Calculated properties

DFT-PBE predicts that ScN (Fm-3m) (on the lattice of TiN) (remark: without LO-TO splitting) has a top optical phonon of 451 cm⁻¹. Measurements on ScN (Fm-3m) find a highest zone-centre phonon of 340.7 cm⁻¹ (film, spectroscopic ellipsometry).

SevenNet-0 (machine-learned potential) predicts that LiTaO3 (R-3c) (remark: without LO-TO splitting) has a top optical phonon of 870 cm⁻¹.

DFT-r2SCAN gives InN (indium nitride) (uniaxial strain ε = +3% along [0001]) (remark: without LO-TO splitting) a top optical phonon of 558 cm⁻¹. Experimentally, InN (F-43m) has a highest zone-centre phonon of 457 cm⁻¹ (film, Raman scattering).

DFT-PBE gives zinc-blende CdTe (F-43m) (+1% uniaxial strain along [001], other dimensions held) (remark: without LO-TO splitting) a top optical phonon of 143 cm⁻¹. In experiments on unstrained CdTe (F-43m), the highest zone-centre phonon is 141 cm⁻¹ (Raman scattering).

SevenNet-0+D3(BJ) (machine-learned potential) gives monoclinic Sc<sub>5</sub>AlN<sub>6</sub> (scandium aluminum nitride) (C2/m) (remark: without LO-TO splitting) a top optical phonon of 711 cm⁻¹.

DFT-r2SCAN predicts that AlAg (Pm-3m) (remark: without LO-TO splitting) has a top optical phonon of 190 cm⁻¹.

Stillinger-Weber (force field) predicts that trigonal ordered Hg<sub>0.5</sub>Zn<sub>0.5</sub>Se (P3m1) (in the HgZnS<sub>2</sub> lattice) (remark: without LO-TO splitting) has a top optical phonon of 357 cm⁻¹.

DFT-PBEsol predicts that trigonal ordered AlP<sub>0.5</sub>As<sub>0.5</sub> (P3m1) (uniaxial strain ε = -1% along [0001]) (remark: without LO-TO splitting) has a top optical phonon of 418 cm⁻¹.

PET-OMat-S (machine-learned potential) predicts that cubic intermetallic WCu (Pm-3m) (remark: without LO-TO splitting) has a top optical phonon of 196 cm⁻¹.

DFT-PBEsol gives orthorhombic Sc<sub>2</sub>AlN<sub>3</sub> (scandium aluminum nitride) (Immm) (+6.75% [001]/[100] shear strain) (remark: without LO-TO splitting) a top optical phonon of 676 cm⁻¹.

PET-OMat-S (machine-learned potential) predicts that SmNi2Si3 (P6/mmm) (remark: without LO-TO splitting) has a top optical phonon of 421 cm⁻¹.

DFT-PBE gives tetragonal Zn<sub>3</sub>S<sub>2</sub>Te (I-4m2) (under biaxial strain of -4.5% in the (001) plane) (remark: without LO-TO splitting) a top optical phonon of 314 cm⁻¹.